Ag2CdSiS4 (space group I-42m) by HSE06+D3 -> theoretical minimum direct band gap 2.37 eV, bandgap calculated with spin–orbit coupling (SOC) 2.22 eV, calculated density 4.68 g/cm³, decomposition energy (negative if stable) 14 meV per atom; vs measured: Ag2CdSiS4 (Pmn21): band gap = 2.56 eV (powder, diffuse reflectance)
Li2MgGeO4 (space group Pc) by HSE -> theoretical energy band gap 5.90 eV; vs measured: Li2MgGeO4 (orthorhombic Pmn2_1, Pmn21): band gap = 5.47 eV (powder, 300 K, diffuse reflectance spectroscopy)
HfMnSb2 (space group P-3m1, #164) by r²SCAN -> cell volume per atom 23.4 Å³/atom
Ba4O3 (space group R-3m, #166) by optB88-vdW -> ΔHf -2.38 eV per atom
NdSbO4(1 1 0) surface (space group C2/c, #15) by r²SCAN -> E_surf 1.14 J m-2
CaTh2As3 (space group Immm, #71) by r2SCAN+rVV10 -> ΔHf -1.61 eV per atom
chalcopyrite MgGeP2 by derived from HSE06+D3, and from the study of doping limits (r2SCAN, against HSE06's band edges) -> doping-limit window width 1.42 eV
Cd8Al8Sb7AsTe8 (space group P1, #1) by HSEsol -> ΔHf -0.40 eV per atom
TiNb4C4 (space group I4/m, #87) by r²SCAN (remark: the magnetic order is undecided) -> maximum local magnetic moment 0.15 Bohr magnetons, volume magnetization μ0M 0.00 T, modulus of the electron spin polarization P(EF) 0.00 %, magnetic energy difference ΔE = E_other − EFM (lowest-energy other order) -2 meV per magnetic atom
TiMn2Al5 (space group I4/mmm, #139), double counting: fixed, kelvin: 1000 by r2SCAN+DMFT at 1000 K with a fixed double counting, paramagnetic -> band gap of the paramagnetic state from DMFT 0.0 eV, largest single-axis instantaneous local moment from dynamical mean-field theory 2.75 Bohr magnetons
Ca2Ge7O16(0 0 1) surface (space group P-4b2, #117) by r²SCAN -> E_surf 1.29 J m-2
Mo3CoB3 (space group Cmcm, #63) by r²SCAN -> ΔHf -0.48 eV per atom
CaPtIn (space group Pnma, #62) by r2SCAN+rVV10 -> bulk elastic modulus 85 GPa
LiScCuAl (space group F-43m, #216) by r²SCAN -> ΔHf -0.39 eV per atom
YZnPO (space group P4/nmm) by NEVPT2 -> Co²⁺ ⁴A_2 → ⁴T_1(F) transition energy 0.885 eV, energy of the ⁴T_1(⁴P) absorption band of Co²⁺ 2.28 eV
Ag2ZnSiTeSe3 (space group Cm, #8) by r2SCAN+rVV10 -> ΔHf -0.34 eV per atom